Formula & Symmetry & experimental value & Method & Calculated smallest direct gap [eV] \\
\hline
PbGeP$_2$ & P3m1 & - & RPBE+D3 & 0.275 \\
CsCl-type CsBr & Pm$\bar{3}$m & band gap 7.3 eV & HSE06@PBE & 5.359 \\